Computed values

Task: estimate the PET-OMat-S (machine-learned potential) result for the (100) HfTiN surface (Pmn2₁) (4.7 Å thick film).
Answer: γ_surf 2.3 J/m²

Task: estimate the DFT-PBE result for the (110) face of indium metal (In) (Im3̄m) (8.1 Å thick film).
Answer: mean nearest-neighbour distance 3.254 Å, film thickness t from the outermost nuclear positions 5.287 Å and min. internuclear distance 3.254 Å

Q: What does AM05 give for SnGeSi₆O₁₆ (Fmmm)?
A: The calculated band gap is 3.5 eV.

Q: What does DFT-PBEsol give for the (112̄0) InGa₂AlSb₄ surface (P3m1) (8.8 Å thick film)?
A: The electron affinity χ is 3.9 eV.

Task: estimate the DFT-PBEsol result for Mg_{Cu} (site 2 of 4) in ordered CuCl₀.₇₅Br₀.₂₅ (P3m1) (dopant: Mg, 6.25%).
Answer: unit-cell edge length a 3.808 Å, cell parameter along the c axis 12.74 Å, ⟨d⟩ from the doped site to its 4 NNs 2.506 Å and lattice volume change on a per-atom basis 2.387 %

Q: What does LDA (VWN) give for a freestanding sheet of ScSbSeTe₂ (R3m) (thickness of 2 layers) (remark: doubtful)?
A: The D(E) averaged from about 0.2 eV below to about 0.2 eV above E_F is 0.211 states/eV per atom.

Q: What does DFT-PBE give for the (010) surface of CoNiGeSi (P21/m) (8.1 Å film)?
A: The mean nearest-neighbour distance is 2.261 Å, the film thickness t from the outermost nuclear positions is 6.576 Å and the min. internuclear distance is 2.209 Å.

Q: What does LAK give for the (100) face of hafnium dioxide (HfO₂) (P4₂/nmc) (7.1 Å thick film)?
A: The ionization energy is 6.1 eV.

As measured, TaC (Fm-3m) has a volume of 11.04 Å³/atom (diffraction).
Task: estimate the DFT-PBEsol result for TaC (Amm2).
Answer: mean atomic volume 11 Å^3/atom

Measurements on NaNiO2 (C2/m) find a volume of 9.98 Å³/atom (diffraction).
Q: What does DFT-r2SCAN give for O'3-sodium nickelate?
A: The mean atomic volume is 10 Å^3/atom.

Task: estimate the DFT-PBEsol result for the (100) ordered PtSn₀.₅Si₀.₅ surface (Pmn2₁) (3.6 Å thick film).
Answer: mean nearest-neighbour distance 2.435 Å, film thickness t from the outermost nuclear positions 3.426 Å and min. internuclear distance 2.341 Å

Q: What does DFT-PBEsol give for the (001) NiAl₂ surface (Immm) (12.0 Å thick film)?
A: The D(E) averaged from about 0.2 eV below to about 0.2 eV above E_F is 0.523 states/eV per atom.